Calculated properties

We ran r2SCAN+D3(BJ)-ATM on SnAu₂InBi (P3m1, no. 156) and found that its volume is 28 Å³ per atom.
When Cr₃FeCo₄ (Fmm2, no. 42) is calculated with PET-OMat-S (machine-learned potential), the volume is 11 Å³ per atom.
When Y₃IrNi₂Al₃ (P6̄2m, no. 189) is calculated with GGA-PBEsol, the volume is 18 Å³ per atom.
We ran r²SCAN on Ba₃Al₂O₆ (I4/mmm, no. 139) and found that its volume is 15 Å³ per atom.
We ran PET-OMAD-S+D3(BJ) (machine-learned potential) on InGa2Al3Sb4P2 (P1) and found that its volume is 26 Å³ per atom.
When NbRuAu (Cmcm, no. 63) is calculated with GGA-PBEsol, the volume is 16 Å³ per atom.
We ran HSE on CaTiF₆ (Fm3̄m, no. 225) and found that its volume is 18 Å³ per atom. Experimentally, CaTiF6 (R-3m) has a volume of 16.99 Å³/atom (diffraction).
We ran PET-OMat-S (machine-learned potential) on Nd₂Fe₂O₃Se₂ (I4/mmm, no. 139) and found that its volume is 18 Å³ per atom.
When LaRhNiAl2 (P4/nmm) is calculated with GGA-PBEsol, the volume is 18 Å³ per atom.
We ran PET-OMAD-S (machine-learned potential) on Y₂Pt₂In₃ (C2/m, no. 12) and found that its volume is 22 Å³ per atom.
When Ti6AuGa5 (Immm) is calculated with r²SCAN, the volume is 16 Å³ per atom.
We ran r²SCAN on K2Pb2Ge2O7 (P-3) and found that its volume is 18 Å³ per atom.
When Mn₃Ge (Fm3̄m, no. 225) is calculated with HSE (remark: doubtful), the volume is 16 Å³ per atom.
We ran r²SCAN on URe₃O₁₂ (Im3̄m, no. 229) and found that its volume is 14 Å³ per atom.
We ran r²SCAN on PtCuAl₄ (C2/m, no. 12) and found that its volume is 16 Å³ per atom.
We ran r2SCAN+rVV10 on BeZnTe₂ (Pmc2₁, no. 26) and found that its volume is 25 Å³ per atom.
We ran GGA-PBEsol on HfTiSi4 (F222) and found that its volume is 15 Å³ per atom.
When Mg₃ZnMo₄O₁₆ (C2, no. 5) is calculated with PET-OMAD-S (machine-learned potential), the volume is 11 Å³ per atom.
We ran r2SCAN+rVV10 on RhPt₂Ni₅ (I4/mmm, no. 139) and found that its volume is 12 Å³ per atom.
When Y₄Ni₆TlInGe₈ (I4̄2m, no. 121) is calculated with HSE, the volume is 17 Å³ per atom.
When Ag₂HgSiS₃Te (Cm, no. 8) is calculated with PET-MAD-S 1.6 (machine-learned potential), the volume is 24 Å³ per atom.
We ran PET-MAD-S 1.6 (machine-learned potential) on La₃Au₂Ag₃ (P6̄2m, no. 189) and found that its volume is 26 Å³ per atom.
When Y₄Rh₂Au (R3̄m, no. 166) is calculated with r²SCAN, the volume is 23 Å³ per atom.
We ran GGA-PBEsol on La₂RhFeSi₄ (Pm, no. 6) and found that its volume is 18 Å³ per atom.